Simulation summary

Ca3Zn9In2Ga (space group Fmm2, No. 42); BEEF-vdW; calculated band gap: 0.0 eV
NdTlSe2 (space group R-3m, No. 166); hybrid DFT (HSE06) (remark: not the ground state; doubtful); calculated band gap: 1.8 eV
ilmenite-type zinc metagermanate (space group R-3, No. 148); DFT (PBEsol); calculated band gap: 2.4 eV
Ta4W5Mo(110) surface (space group P4/mmm, No. 123), 4.5 Å thin film; hybrid DFT (HSE06); calculated band gap: 0.0 eV
TaNbSn(100) surface (space group I4mm, No. 107), 7.0 Å thin film; DFT (PBEsol); calculated band gap: 0.0 eV
SrZrPI(11-20) surface (space group R3m, No. 160), 4.0 Å thin film; HSE12s; calculated band gap: 0.2 eV
Zr5Ta3Rh (space group Imm2); hybrid DFT (HSE06); calculated band gap: 0.0 eV
CuAuO2(10-10) surface (space group P63/mmc, No. 194), 12.9 Å thin film; DFT (r2SCAN); calculated band gap: 0.0 eV
AA-stacked graphite (carbon); rMGGAC; calculated band gap: 0.0 eV [experiment: C (diamond): band gap 5.47 eV (near room temperature)]
Ru2Al3(101) surface (space group I4/mmm, No. 139), 9.0 Å thin film; mTASK; calculated band gap: 0.0 eV
Zr2InN (space group Cmcm, No. 63); hybrid DFT (HSE06); calculated band gap: 0.0 eV
TiNb (space group P4/mmm, No. 123); hybrid DFT (HSE06); calculated band gap: 0.0 eV
YPo(001) surface (space group Fm-3m, No. 225), 15.6 Å thin film; HISS; calculated band gap: 0.0 eV
IrIn3(100) surface (space group Pnma, No. 62), 3.7 Å thin film; HSEsol; calculated band gap: 0.0 eV [experiment: bulk IrIn3 (P42/mnm): band gap 0 eV (metallic, no gap)]
Co3Ag2Al (space group C2/m, No. 12); DFT (r2SCAN); calculated band gap: 0.0 eV
Ca4Zn2Cd2AsP3 (space group Pm, No. 6); TASK; calculated band gap: 1.7 eV
Ga3Al2InSb3As3 (space group P1, No. 1); hybrid DFT (HSE06); calculated band gap: 0.7 eV
Ca4BiTe2Br(100) surface (space group I4/mmm, No. 139), 6.3 Å thin film; HISS+SOC; calculated band gap: 2.1 eV
Ti2CrCN2(001) surface (space group Immm, No. 71), 13.3 Å thin film; HISS; calculated band gap: 0.0 eV
Rb4Hg2O(110) surface (space group C2/m, No. 12), 8.2 Å thin film; HISS; calculated band gap: 0.0 eV
CsPdBr3 (space group C2/c, No. 15); DFT-LDA; calculated band gap: 0.8 eV
K2AgAuZrTe4 (space group C222, No. 21); DFT (PBEsol); calculated band gap: 1.2 eV
Ba3Ge4 (space group Immm), (100) surface, 8.5 Å film; hybrid DFT (HSE06); calculated band gap: 0.0 eV
Mg4Pt5Cu(101) surface (space group P4/mmm, No. 123), 11.6 Å thin film; DFT (PBEsol); calculated band gap: 0.0 eV